{"formula": "shandite Co3Sn2S2", "xc": "LAK", "density of states within about 0.2 eV of the Fermi level [states/eV per atom]": 0.255, "spin polarisation near the Fermi level [%]": 13.62, "largest spin moment on one atom [μB]": 1.141, "expt.": "ordered moment = 0.3 μB (rhombohedral shandite, for Co, earlier transport measurements as cited)"}
{"formula": "orthorhombic Ag3Sn", "case": "(001) biaxial strain, ε = -1.2%", "xc": "GGA-PBEsol", "remark": "doubtful: the k-mesh, or the interpolation on it, may be too coarse", "density of states within about 0.2 eV of the Fermi level [states/eV per atom]": 0.274}
{"formula": "bunsenite (nickel monoxide)", "case": "(001) biaxial strain, ε = +1.2%", "xc": "LDA (VWN)", "remark": "not the ground state; doubtful", "density of states within about 0.2 eV of the Fermi level [states/eV per atom]": 0.992, "mean Fermi velocity [10⁵ m/s]": 3.966, "largest spin moment on one atom [μB]": 0.000, "expt.": "unstrained NiO (Fm-3m): ordered moment = 2.2 μB (for Ni, 300 K, magnetic X-ray scattering)"}
{"formula": "LiC6", "sg": "#191", "case": "(0001) biaxial strain, ε = +3%", "xc": "WC", "density of states within about 0.2 eV of the Fermi level [states/eV per atom]": 0.169, "energy relative to the unstrained cell [meV/atom]": 47.97, "mean in-plane stress, positive in tension [GPa]": 27.40}
{"formula": "WZrSeTe3", "sg": "#156", "case": "-2.25% [1-100] uniaxial strain, lateral dimensions fixed", "xc": "WC", "density of states within about 0.2 eV of the Fermi level [states/eV per atom]": 0.387}
{"formula": "Si2CGe", "sg": "#160", "case": "(0001) biaxial strain, ε = +4.5%", "xc": "RPBE", "density of states within about 0.2 eV of the Fermi level [states/eV per atom]": 0.060}
{"formula": "FeCoPtNi", "sg": "#25", "case": "uniaxial strain ε = -1.6% along [010]", "xc": "GGA-PBEsol", "density of states within about 0.2 eV of the Fermi level [states/eV per atom]": 1.025, "mean Fermi velocity [10⁵ m/s]": 2.774, "spin polarisation near the Fermi level [%]": -59.27, "largest spin moment on one atom [μB]": 2.742, "energy relative to the unstrained cell [meV/atom]": 1.082, "uniaxial stress, positive in tension [GPa]": -1.694}
{"formula": "ZrNi", "sg": "P4/nmm", "case": "at 7.5 GPa", "xc": "GGA-PBE", "density of states within about 0.2 eV of the Fermi level [states/eV per atom]": 0.955}